GGA-PBEsol predicts that the CaPtGe (100) surface [Imm2, no. 44] (film 4.3 angstroms in thickness) has an average DOS within approximately ±0.2 eV of the Fermi level of 0.344 states/eV per atom.
HSE06 predicts that the Pb6S5 (110) surface [C2/m, no. 12] (film 11.8 angstroms in thickness) has a work function φ of 3.05 eV.
HSE06 predicts that Zr4CoNi [I422, no. 97] has an average DOS within approximately ±0.4 eV of the Fermi level of 0.871 states/eV per atom.
GGA-PBEsol predicts that a slab model of the (11-20) surface of GdB2 (thickness ≈ 8 Å) has a work function φ of 2.89 eV.
r²SCAN gives a Cd_Ag center in Au3AgSn3 [R-3, no. 148] (sublattice concentration 1/4) a substitution energy of -0.10 eV.
r2SCAN-L predicts that a Ti_Zr center in Rb2Ag2ZrS2Se2 [C2, no. 5] (sublattice concentration 1/4) (remark: doubtful: it includes the strain energy of another functional's geometry) has a substitution energy of 0.41 eV.
HSE12s gives the Zr2CoS4 (010) surface [Cm, no. 8] (film 3.6 angstroms in thickness) a theoretical band gap of 0.96 eV.
GGA-PBEsol gives Bi substituting for Sn (6-fold site) in AgIn3Sn2S8 [R3m] (1 in 4) an average DOS within approximately ±0.4 eV of the Fermi level of 0.088 states/eV per atom.
vdW-DF2 gives a Pb_In center (site 2 of 4) in In4Ga3P3Sb4 [P1, no. 1] (sublattice concentration 1/8) (remark: doubtful: it includes the strain energy of another functional's geometry) a substitution energy of 0.61 eV.
r²SCAN gives Sc4ZrO [P-1, no. 2] an a-axis length of 5.685 angstrom, a unit cell dimension b of 6.064 angstrom and a lattice parameter c of 7.699 angstrom.
GGA-PBEsol gives the (110) surface of MnPd3Al4 [P4/mmm] (8.4 Å film) a work function φ of 4.81 eV.
r²SCAN gives a neutral Mn-on-Al antisite in V3Mn2Al2 [R-3m] (28-atom cell) (remark: doubtful) an average DOS within approximately ±0.4 eV of the Fermi level of 0.618 states/eV per atom and a maximum site-projected spin moment of 3.337 μ_B.
HISS gives the ScHfSn (100) surface [P4/nmm, no. 129] (film 12.5 angstroms in thickness) a work function φ of 3.91 eV.
GGA-PBEsol predicts that TiCrC [R3m, no. 160] (remark: without LO-TO splitting) has a highest phonon wavenumber at q = 0 (without LO–TO splitting) of 719 1/cm.
In experiments on Nb2O5 (P2/m), the Poisson's ratio is 0.32 (polycrystal, 295 K, sonic resonance). HSE06 gives Nb2O5 [C2/m, no. 12] a Hill-averaged Poisson ratio of 0.330, a longitudinal sound velocity v_l (polycrystalline) of 5.295 km/s, a transverse elastic wave velocity in the polycrystal of 2.667 km/s and a θ_D from the mean sound velocity of 341.9 K.
PET-OMat-S (machine-learned potential) gives SrNiGeN [P4/nmm, no. 129] a Voigt–Reuss–Hill shear modulus of 42.48 GPa, a Young's modulus (Voigt–Reuss–Hill average) of 110.6 GPa, a single-crystal elastic constant C11 of 135.3 GPa, a single-crystal elastic constant C12 of 59.53 GPa, a single-crystal elastic constant C13 of 70.82 GPa and a single-crystal elastic constant C33 of 175.3 GPa.
r2SCAN+D3(BJ) gives Sr4AsP3F4 [Cm] a ΔE_f of -2.60 eV/atom.
r²SCAN gives In2GaAlN2P2 [Pm] a ΔH_mix relative to Ga3AlN2P2 (R3m) and In3AlN2P2 (R3m) of -12.98 meV per atom.
r²SCAN gives a V_Zn^{0} center (site 2 of 3) in CdZn5S3Se3 [R3, no. 146] (simulation box of 24 atoms) (remark: doubtful) a net spin magnetic moment per cell of 0.296 μ_B and a maximum site-projected spin moment of 0.067 μ_B.
rSCAN predicts that a Te_P center in RaCd2P2 [P-3m1, no. 164] (sublattice concentration 1/12) has a theoretical largest energy gap near the Fermi level of 0.837 eV and a theoretical occupied-unoccupied gap of 0.000 eV.
HISS predicts that the IrPdCuGa (110) surface [F-43m, no. 216] (film 10.6 angstroms in thickness) has a theoretical band gap of 0.00 eV.
LDA predicts that Co substituting for Ir (next to 6 Al, 4 Ir, 2 Ru and 2 Ti) in Ti2Ru3Ir3Al4 [Imm2] (1 in 6) (remark: doubtful: it includes the strain energy of another functional's geometry) has a substitution energy of 0.89 eV.
r2SCAN+rVV10+SOC gives an Y_In^{0} center in Y3Pd2In3 [P31m, no. 157] (24-atom cell, chemical potentials of the pure elements) an E_form of 0.90 eV.
HSE06 gives the Ti2Ni3Cu3 (10-10) surface [R32, no. 155] (film 9.8 angstroms in thickness) (remark: doubtful: it includes the strain energy of another functional's geometry) a specific surface energy of 2.16 J m⁻².